DFT results

ZrTiO4 [I-4m2] | B3LYP | theoretical maximum gap around the Fermi energy: 3.917 eV | theoretical HOMO-LUMO energy gap ΔEHL: 3.917 eV; vs observed: ZrTiO4 (alloy, Pbcn): band gap = 3.65 eV (diffuse reflectance at room temperature)
Si2GeO6 [C2], neutral oxygen vacancy (V_O) (site 2 of 3), 36-atom cell | HSE06@PBE | theoretical maximum gap around the Fermi energy: 5.632 eV | theoretical HOMO-LUMO energy gap ΔEHL: 5.632 eV
GaN, lead substitutional on gallium (Pb_Ga), 1 in 18 | DFT (LDA) | theoretical maximum gap around the Fermi energy: 1.214 eV | theoretical HOMO-LUMO energy gap ΔEHL: 0.000 eV; vs observed: undoped GaN (P63mc): band gap = 3.4 eV (bulk)
Cu2BiSbS4 [Pmn2_1], lead substitutional on antimony (Pb_Sb), 1 in 4 | PBEsol+D3 | theoretical maximum gap around the Fermi energy: 0.363 eV | theoretical HOMO-LUMO energy gap ΔEHL: 0.000 eV
Sn2GeSi3N8 [Pm], neutral silicon-on-tin antisite (Si_Sn) (site 2 of 2), 28-atom cell | HSEsol | theoretical maximum gap around the Fermi energy: 3.558 eV | theoretical HOMO-LUMO energy gap ΔEHL: 3.558 eV
SnGe3Si2N8 [Pm] | DFT (LDA) | theoretical maximum gap around the Fermi energy: 2.241 eV | theoretical HOMO-LUMO energy gap ΔEHL: 2.241 eV
MgCd2Zn3O6 [P3m1], neutral cadmium vacancy (V_Cd) (site 2 of 2), 36-atom cell | PBE+D3(BJ) (remark: doubtful: the moment doesn't fit the electron count, so bands are partly filled on this k-mesh) | theoretical maximum gap around the Fermi energy: 0.611 eV | theoretical HOMO-LUMO energy gap ΔEHL: 0.000 eV
ZnO [Imm2], under -4.5% of biaxial strain in the (110) plane | PBE0@PBE | theoretical maximum gap around the Fermi energy: 3.174 eV | theoretical HOMO-LUMO energy gap ΔEHL: 3.174 eV; vs observed: unstrained ZnO (P63mc): band gap = 3.3 eV (298 K)